Calculated properties

compound, space group, theory, remark, theoretical E_gap [eV], measured
ordered CdSe0.5S0.5, "P-4m2, no. 115", DFT-HSE06, -, 1.72, -
B3GdO6, "P-6c2, no. 188", DFT-HSE06, -, 5.89, -
Ag3Au3Ge4P12Si6, "R3m, no. 160", DFT-HSE06, -, 0.78, -
AlAs3NaSb, "Pnma, no. 62", r²SCAN+rVV10, -, 0.36, -
Ge2Se3, "Cmcm, no. 63", DFT-HSE06, -, 1.53, Ge2Se3 (amorphous): optical gap = 1.8 eV
LaO6Sc2Tm, "Pmc21, no. 26", DD-RSH-CAM, 4f levels left out, 7.49, -
Zr8Ta3SbO26, P1, DFT-HSE06, -, 4.88, -
Al5CsMg6Te14, "P1, no. 1", DFT-r2SCAN, -, 2.66, -
As4Ge, "R-3m, no. 166", rev-vdW-DF2, -, 0.00, -
F3In, "R-3c, no. 167", G0W0 with spin-orbit coupling, -, 8.55, band gap = 8.2 eV
Ge2Ir2Y, "P4/nmm, no. 129", DFT-r2SCAN, -, 0.00, -
Ga2O13Ti6, "C2/m, no. 12", DFT-r2SCAN, -, 1.97, -
AgAlO2, Pna21, DFT-HSE06, -, 2.40, band gap = 2.95 eV (powder)
ZrCoRuIn, F-43m, r²SCAN+rVV10, -, 0.00, -
Nb5TlPb2Te2, P4/mmm, r²SCAN+rVV10, -, 0.00, -
Po2Ru, "Pnnm, no. 58", DFT-HSE06, without spin-orbit coupling, 0.21, -
B4GaN5, "I-4m2, no. 119", DFT-r2SCAN, -, 3.76, -
As2Ge, "Pmc21, no. 26", DFT-HSE06, -, 1.76, "As2Ge (orthorhombic As2Ge type, Pbam): band gap = 1.06 eV"
GaSbTe, "R-3m, no. 166", r²SCAN+D4, -, 0.10, -
ZnB2O4, I-4, DD-r²SCANH with spin-orbit coupling, -, 8.84, -
MgN2V, "R-3m, no. 166", DFT-PBEsol, -, 0.00, -
ordered Mg0.5Zn0.5S, "P3m1, no. 156", DFT-HSE06, -, 3.27, -
Bi13O20, I23, DFT-HSE06, -, 1.53, -
HNOSn, "Pnma, no. 62", HSE06+D3, -, 2.64, -